| Crystal | Symmetry | Functional | Volume [Å³ per atom] | measured |
|---|---|---|---|---|
| double perovskite Ca3TeO6 | - | r²SCAN+rVV10 | 13 | - |
| K3NbO(AsO4)2 | #62 | r²SCANh | 16 | volume = 15.96 Å³/atom (diffraction) |